First-principles data

At the HSE level, rhombohedral Ba₂BN₂Br (R-3m) (keeping the Ba₂BN₂Cl lattice) shows a calculated smallest direct gap of 4.041 eV.
At the DFT-LDA level, trigonal GaPSiSe (P3m1) shows a CBM effective mass of 0.29 mₑ.
At the EAM (force field) level, tetragonal TaAu intermetallic (P4/nmm) (remark: doubtful: it relaxed to a cell whose proportions differ from the given one's by over 8%) shows a volume of 18.3 Å³ per atom.
According to vdW-DF2, hexagonal titanium telluride TiTe₂ (P6₃/mmc) (remark: without LO-TO splitting) has an ω_max(Γ) of 229 cm^-1.
At the DFT-LDA level, tetragonal Sr₂Li₂CoO₂S₂ (I4/mmm) (+1.5% [001] uniaxial strain) shows a DOS near E_F (about ±0.2 eV) of 0.338 states/eV per atom, a DOS spin polarization near E_F of -67.35 % and a highest spin moment of any atom of 1.576 Bohr magnetons.
According to CHGNet 0.3.0 (machine-learned potential), BaMnSO (P21/m) has a volume of 21.5 Å³ per atom.
According to r2SCAN+D3(BJ), dehydroxylated pyrophyllite (Al₂Si₄O₁₁) (P-1) (under biaxial strain of +2.25% in the (001) plane) has a length of lattice vector a of 5.297 angstrom, a cell length b of 5.303 angstrom, a c lattice constant of 9.317 angstrom, a ρ of 2.512 g/cc, an avg. NN distance r_NN of 1.641 angstrom and a distance from oxygen to the closest atom in its first coordination shell of 1.624 angstrom. Experimentally, Al2Si4O11 (P-1) has a = 5.191 Å (powder X-ray diffraction, on the paper's own axes).
At the r²SCAN level, trigonal lead strontium sulfide Pb₂SrS₃ (P-3m1) (keeping the Ba₂SrS₃ lattice) shows an avg. NN distance r_NN of 3.143 angstrom and an average distance from the Pb site to its 6 nearest neighbors of 3.150 angstrom.
According to PBEsol+SOC, VMnAs (P4/nmm) has a DOS near E_F (about ±0.4 eV) of 0.660 states/eV per atom, a highest spin moment of any atom of 3.358 Bohr magnetons and a largest orbital moment magnitude on any atom of 0.021 Bohr magnetons.
According to GGA-PBEsol, alpha-V₂O₅ (Pmmn) has a static dielectric constant of 17.3. In the lab, V2O5 (Pmmn) shows a static permittivity of 13.84.
At the r²SCAN level, hexagonal BaPtZn intermetallic (P6₃/mmc) (remark: without LO-TO splitting) shows an ω_max(Γ) of 170 cm^-1.
At the HSEsol+SOC level, Pb3GeO (Imma) shows a volume of 23.3 Å³ per atom.